Ir₂NiCu₂Al₅ in Cm, monoclinic / HSEsol / calculated band gap: 0.00 eV
Mg4TeSeS10 in P-1, at 3 GPa / N12-SX / calculated band gap: 0.00 eV
HfPtS₄ in I4₁md, tetragonal / rSCAN / calculated band gap: 0.00 eV
SnPb₄S₂Te₃ in I4mm, tetragonal / HSE06 hybrid DFT / calculated band gap: 0.28 eV
FePtSi in P6₃/mmc, hexagonal, cell parameters taken from FeNiSi / r2SCAN meta-GGA / calculated band gap: 0.00 eV
Ga₆Al₂P₅Sb₃ in R3m, rhombohedral, biaxially strained by -0.8% in the (11-20) plane / r2SCAN meta-GGA / calculated band gap: 0.00 eV
BaNb5O8 in P4/m, +0.75% biaxial strain in the (001) plane / r2SCAN meta-GGA / calculated band gap: 0.00 eV
MoRh in Cmmm / LAK / calculated band gap: 0.00 eV [observed: MoRh (phase not stated): band gap 0 eV (a metal, no gap)]
PtPdZnGa in P4mm, tetragonal / optB86b-vdW / calculated band gap: 0.00 eV
Sc₂Ge₃S₃Te₃ in R3m, rhombohedral / r2SCAN+rVV10 / calculated band gap: 0.00 eV
K₅AgO₂Te in P4/mmm, tetragonal / HSE06 hybrid DFT / calculated band gap: 2.68 eV
RaCrS₂ in P4/nmm, tetragonal, ferromagnetic configuration / DFT-LDA / calculated band gap: 0.00 eV
MgCd₂Cl₆ in C2/m, monoclinic, cell parameters taken from MgZn₂Cl₆ / HSE06 hybrid DFT / calculated band gap: 5.35 eV
VSn₄Te₁₀ in P-3m1, trigonal / DFT-LDA / calculated band gap: 0.00 eV
HgI in I4/mmm, -1% biaxial strain in the (001) plane / HSE06+D3 / calculated band gap: 2.45 eV [observed: HgI (I4/mmm): band gap 2.37 eV (at 300 K, by optical absorption, on a single crystal)]
Si₂HCl₅ in P2₁/c, monoclinic, +2.4% uniaxial strain parallel to [001] / HSE06+D3 / calculated band gap: 6.15 eV